According to HSE06, SrZnBiH (P4/nmm) (remark: without spin-orbit coupling) has a calculated energy band gap of 0.28 eV.
According to HSE06, Ta2Ba2O7 (Cmcm) has a calculated energy band gap of 4.50 eV.
According to r2SCAN, WRbSbO6 (Ima2) has a calculated energy band gap of 3.39 eV.
According to r²SCAN+rVV10, Zn11Se10 (P-4m2) has a calculated energy band gap of 1.60 eV.
At the HSE06 level, KLa2Ga3GeAs4O2 (P21/m) shows a calculated energy band gap of 0.79 eV.
According to HSE06, TiLi2S3 (P-1) has a calculated energy band gap of 1.66 eV.
According to r2SCAN, KSnSb (P63mc) has a calculated energy band gap of 0.57 eV. Measurements on KSnSb (P63mc) find a band gap of 0.54 eV (powder, diffuse reflectance).
According to DD-r²SCANH with spin-orbit coupling, ZnCN2 (R-3m) has a calculated energy band gap of 4.26 eV. Experiment gives ZnCN2 (I-42d) a band gap of 4.32 eV (indirect gap).
According to HSE06, SnPb2CaTe4 (R-3m) has a calculated energy band gap of 1.14 eV.
According to r²SCAN+rVV10, Mg3As2 (Ia-3) has a calculated energy band gap of 1.80 eV. As measured, Mg3As2 (Ia-3) has a band gap of 2.6 eV (cubic).
At the r2SCAN level, Al4Ga3TlI16 (P1) shows a calculated energy band gap of 3.34 eV.
At the HSE06 level, ThRu4As10P2 (Imm2) shows a calculated energy band gap of 0.44 eV.